DFT results

As measured, Sc3TlB (Pm-3m) at ambient pressure has a volume of 18.47 Å³/atom (diffraction). cubic scandium thallium boride Sc$_{3}$TlB (space group #221) (P = 6 GPa) was studied in r²SCAN, where its volume equals 19.2 Å³ per atom.

trigonal Cd$_{2}$IP (space group #156) ([11-20] axis strained uniaxially by +3%) was studied in MACE-MPA-0 (machine-learned potential), where its volume equals 32.9 Å³ per atom.

hexagonal tantalum carbide TaC (space group #186) (relaxed from P63mc polymorph 1) was studied in GGA-PBEsol, where its calculated band gap equals 0.00 eV.

tetragonal ordered HgS$_{0.6}$Te$_{0.4}$ (space group #119) was studied in PET-OMat-S (machine-learned potential), where its elastic constant C44 equals 20.67 GPa, its Poisson's ratio (Hill average) equals 0.347, its longitudinal speed of sound in a polycrystal equals 2.892 km/s, its transverse speed of sound in a polycrystal equals 1.399 km/s and its elastic Debye temperature equals 149.5 K.

Within GGA-PBEsol, tetragonal scandium niobium silicide ScNbSi$_{4}$ (space group #139) is found to have a volume of 17.1 Å³ per atom.

Within r²SCAN, tetragonal nickel gallium nitride Ni$_{2}$Ga$_{2}$N (space group #123) is found to have a volume of 12.1 Å³ per atom.

A 2D form of molybdenum telluride MoTe$_{2}$ was studied in GGA-PBEsol, where its lattice constant a equals 3.491 Å, its mean distance to the nearest neighbour equals 2.706 Å and its height between the outermost atoms equals 3.612 Å.

Within GGA-PBEsol, monoclinic palladium platinum iodide PdPtI$_{4}$ (space group #7) is found to have a lowest optical phonon at the zone centre (negative if imaginary) of 32.17 cm⁻¹.

Within HSE06@PBE, trigonal ordered WSe$_{0.5}$Te$_{1.5}$ (space group #156) (-0.8% isotropic strain within the (0001) plane) is found to have a calculated band gap of 1.14 eV.

Experimentally, CsI3Pb (Pm-3m) has a = 6.289 Å (cubic perovskite). Within GGA-PBEsol, α-CsI$_{3}$Pb is found to have a density of 4.875 g/cm³, a mean distance to the nearest neighbour of 3.390 Å, a lattice constant a of 6.262 Å and a shortest distance from Pb to another atom of 3.131 Å.

Within r²SCAN, hexagonal aluminum vanadium nitride Al$_{3}$V$_{3}$N$_{8}$ (space group #174) (remark: doubtful) is found to have a density of states within about 0.4 eV of the Fermi level of 0.152 states/eV per atom.

Cd5S2Se2Te (space group Imm2) was studied in DFT-LDA, where its volume equals 27.3 Å³ per atom.